DFT results

## MgIn2Se4 (R-3m)
G0W0@r2SCAN (with r2SCAN's spin-orbit coupling added) results
minimum vertical band gap from one-shot GW with spin-orbit coupling: 1.60 eV
calculated difference between the direct and fundamental band gaps (G0W0+SOC): 0.00 eV

## NaSn4 (I4/m)
r²SCAN results
formation energy per atom: 0.01 eV/atom

## Y3Pd9B2 (P4/mmm)
r²SCAN results
ρ_calc: 9.17 g/cm^3
signed distance to the hull of all other phases (positive above): 88 meV atom⁻¹
energy of cohesion: 5.14 eV/atom
DOS at E_F: 0.58 per eV per atom

## LiRhSi4 (I4/mcm)
r²SCAN results
mean atomic volume: 13.8 Å³ per atom

## Na5Ba2O (P-3m1)
r2SCAN+rVV10 results
magnetization M: 0.00 μB/atom

## K2Na6Ni3Ga4 (P-3m1)
r2SCAN+rVV10 results
width of the spectral range with hyperbolic behavior: 0.00 eV
chroma in the L*a*b* color space: 13
L* value: 85
CIELAB a*: 0.00
b*: 13
lowest plasma energy ħω_p over all polarisations: 1.34 eV

## Rb4Hg3Sn3F18 (C2/m)
r2SCAN+rVV10 with independent particles and HSE06's gap, where absorption reaches 1 per μm results
remark: by direct transitions alone, 0.03 eV above the indirect gap
threshold energy hν for an absorption coefficient of 1 per micron: 3.35 eV

## Lu5Ir3 (P63/mcm)
r2SCAN+rVV10 results
ħω_p (largest principal component): 2.49 eV
range of the plasma energy ħω_p over all directions (highest minus lowest): 0.05 eV

## ZrSnS4 (P2/m)
r²SCAN results
optical dielectric constant: 8.00

## CaLa4Ni2N3 (Amm2)
r²SCAN results
ρ_calc: 6.35 g/cm^3
signed distance to the hull of all other phases (positive above): 31 meV atom⁻¹
energy of cohesion: 5.11 eV/atom
DOS at E_F: 0.34 per eV per atom

## CsVTeO6 (C2)
HSE results
magnetization M: 0.00 μB/atom

## lorenzenite (Na2Ti2Si2O9)
HSE results
magnetization M: 0.00 μB/atom

## RaNH (I4mm)
at 0 K, PBEsol results
largest linear electro-optic coefficient at constant strain: 17.96 pm/V
max. n³r^S: 211.9 pm/V
largest clamped electro-optic figure of merit n³r/ε with ε along the field: 9.95 pm/V

## Sr3As2O2Te4 (C2)
r2SCAN+rVV10 results
lowest zone-centre optical mode frequency: 27 cm⁻¹
highest zone-centre vibrational frequency including the LO shift: 663 cm⁻¹

## Ba2CaWO6 (I4/m)
G0W0 with spin-orbit coupling results
calculated VBM–CBM gap: 4.78 eV
observed: optical gap = 3.6 eV (at room temperature, from the onset of optical absorption)

## Ca2TiGeO6 (R-3)
GGA-PBEsol results
magnetization M: 0.00 μB/atom